DFT results

In experiments on unstrained BP (F-43m), the band gap is 2.2 eV (powder, optical spectroscopy).
Q: What does GLLB-SC give for zinc-blende boron phosphide (F-43m, #216) (+1.6% biaxial strain in the (001) plane)?
A: The computed E<sub>g</sub> is 1.43 eV.

Task: estimate the rev-vdW-DF2 result for ZrSiCSn (R3m, #160).
Answer: formation enthalpy 0.18 eV/atom